1. Ti-Ta-Sn compound Ti2TaSn (Fm-3m): MACE-MPA-0 (machine-learned potential) bulk modulus 152 GPa
2. 3R-LaCuO2, (0001) in-plane biaxial strain of +1.2%: PBEsol+U energy relative to the unstrained cell 2.573 meV/atom, mean in-plane stress, positive in tension 2.071 GPa
3. TiTaGe2 (Pmmm): HISS volume 16 Å³ per atom
4. Mg-Au-Zn-In compound MgAu2ZnIn (P3m1): AM05 (remark: doubtful: it includes the strain energy of another functional's geometry) energy of formation -0.3 eV per atom
5. magnesium beryllium mercury telluride MgBe2HgTe4 (P-42m): PBEsol (remark: doubtful) static permittivity 12
6. iridium platinum nickel silicide IrPtNiSi3 (R3m): PBEsol (remark: without LO-TO splitting) top optical phonon 419 cm⁻¹
7. rubidium yttrium thallium telluride RbY2TlTe4 (P-6m2): DD-r²SCANH calculated smallest direct gap 3.022 eV
8. La-Pd-Cu-Zn compound LaPdCuZn (R3m), (11-20) in-plane biaxial strain of -3.6%: r2SCAN (remark: doubtful: two programs disagree under PBEsol) energy relative to the unstrained cell 21.02 meV/atom
9. gallium tantalum oxide GaTaO4 (Cmmm): vdW-DF2 transverse speed of sound in a polycrystal 3.521 km/s, elastic Debye temperature 512.7 K
10. Pb5SSe3Te (R3m): SevenNet-l3i5 (machine-learned potential) (remark: without LO-TO splitting) top optical phonon 193 cm⁻¹
11. InGaTeS5 (P1): PBEsol (remark: doubtful: it relaxed to a cell whose proportions differ from the given one's by over 8%) energy of formation -0.3 eV per atom
12. Sc3SbGa4O12 (P2): PBEsol energy of formation -2.4 eV per atom
13. Ta-Pt compound Ta7Pt (I4/mmm), [100] axis strained uniaxially by -1.5%: PBEsol lowest optical phonon at the zone centre (negative if imaginary) 103.3 cm⁻¹
14. barium radium telluride BaRaTe6 (P-4): PBEsol energy of formation -0.9 eV per atom
15. SrCaCdAsSb (Cmc2_1), [100] axis strained uniaxially by -1%: r2SCAN (remark: without LO-TO splitting) top optical phonon 217 cm⁻¹
16. Ga2B2As3Sb (R3m), at the lattice parameters of Ga2B2P3Sb: PBEsol (remark: without LO-TO splitting) top optical phonon 704 cm⁻¹
17. magnesium cadmium zinc telluride MgCdZn2Te4 (Amm2): PET-OMAD-S (machine-learned potential) volume 32 Å³ per atom
18. barium gold phosphide Ba2AuP (Fm-3m): SOGGA11 mean electron mass 0.15 electron masses
19. Rh-Pd-Cu-Al compound RhPdCuAl (F-43m), at 6 GPa: PBEsol density of states within about 0.2 eV of the Fermi level 0.274 states/eV per atom, mean Fermi velocity 6.301 10⁵ m/s
20. magnesium cadmium sulfide MgCd3S4 (P-43m), -2.4% biaxial strain in (001), no Poisson relaxation: DD-PBE0 calculated band gap 3.1 eV
21. ScMnAsO (P4/nmm), (001) in-plane biaxial strain of +1%: CHGNet 0.3.0 (machine-learned potential) lowest optical phonon at the zone centre (negative if imaginary) -38.18 cm⁻¹
22. calcium bismuth niobium oxide Ca2BiNbO6 (R-3): r2SCAN energy of formation -2.7 eV per atom
23. hafnium nitride Hf3N4 (C2/m), (001) in-plane biaxial strain of -1.5%: r2SCAN (remark: doubtful) mean electronic relative permittivity 8.675, long-wavelength refractive index (mean over directions) 2.945
24. K2CdThTe4 (P2/m): PBEsol bulk modulus 27 GPa
25. thortveitite-type Co2As2O7: optB88-vdW+U net moment 0.5 μB per atom
26. GaIn2BAs4 (P3m1): PET-OMAD-S (machine-learned potential) lowest optical phonon at the zone centre (negative if imaginary) 30.25 cm⁻¹
27. CdSiN2 (I-42d), (001) in-plane biaxial strain of +2.4%: SOGGA energy relative to the unstrained cell 7.981 meV/atom, mean in-plane stress, positive in tension 4.496 GPa
28. VRuCoPt (Pmmm): SevenNet-l3i5 (machine-learned potential) highest zone-centre vibration of the computed cell 255.5 cm⁻¹
29. hafnium zirconium platinum selenide HfZrPtSe6 (P3m1), (0001) in-plane biaxial strain of +1%: rVV10 lowest optical phonon at the zone centre (negative if imaginary) 20.55 cm⁻¹
30. Pt-Au compound Pt3Au2 (P-3m1): SevenNet-l3i5 (machine-learned potential) lowest optical phonon at the zone centre (negative if imaginary) 22.44 cm⁻¹
31. zinc-blende GaN: Tersoff (force field) (remark: without LO-TO splitting) top optical phonon 788 cm⁻¹ [lab value: highest zone-centre phonon 552 cm⁻¹]
32. K4CdP2 (R-3m): HSE06 calculated smallest direct gap 1.588 eV